Simulation summary

Calculations on Bi2LuY in P4/mmm, No. 123 (cell parameters taken from YUBi2) with DFT-PBEsol yield a calculated band gap of 0.00 eV. With DFT (LDA), we obtain for FeRh in I41/amd, No. 141 a calculated band gap of 0.00 eV. Calculations on Y2Ni4AlGe3 in P-4m2 with vdW-DF-cx yield a calculated band gap of 0.00 eV. Calculations on Ag3SeO3F3 in R3, No. 146 with r2SCAN+rVV10 yield a calculated band gap of 0.00 eV. With DFT-PBEsol, we obtain for In7Ge5 in Pmm2, No. 25 a calculated band gap of 0.00 eV. With PBEsol+DMFT, we obtain for CrNi3Al2 in Cmmm a calculated band gap of 0.00 eV. With r2SCAN+D4, we obtain for C7H7BrN2S in P-1 (at 2 GPa) a calculated band gap of 3.45 eV. With vdW-DF-cx, we obtain for Ir4Sc3HfCa2 in C222, No. 21 a calculated band gap of 0.00 eV. Calculations on AlBN2 in P3m1, No. 156 (+0.75% (0001) biaxial strain) with GW (G₀W₀@PBE) yield a calculated band gap of 5.67 eV. Calculations on TiSiO4 in Cmmm, No. 65 with mBJ yield a calculated band gap of 2.26 eV. With hybrid DFT (HSE06), we obtain for Ruddlesden–Popper NiK2F4 (remark: not the ground state) a calculated band gap of 5.34 eV. With rev-vdW-DF2, we obtain for CH4N2Se in P4/nmm, No. 129 (external pressure of 0.5 GPa) a calculated band gap of 3.54 eV. Calculations on Cr2B3 in Cmcm (+3.6% shear strain between [100] and [001]) with DFT (r2SCAN) yield a calculated band gap of 0.00 eV. Calculations on Zr3TiC2Sn2 in P3m1, No. 156 ([11-20] axis strained by +3.6%, remaining dimensions unchanged) with hybrid DFT (HSE06) yield a calculated band gap of 0.00 eV. With rSCAN, we obtain for Hf2ZrGeO8 in Cm, No. 8 (cell parameters taken from ZrTi2GeO8) a calculated band gap of 4.79 eV. With hybrid DFT (HSE06), we obtain for hexagonal FeGe in P6/mmm a calculated band gap of 0.00 eV. Experimentally, it has a band gap of 0 eV (hexagonal kagome (CoSn type), metallic, no gap).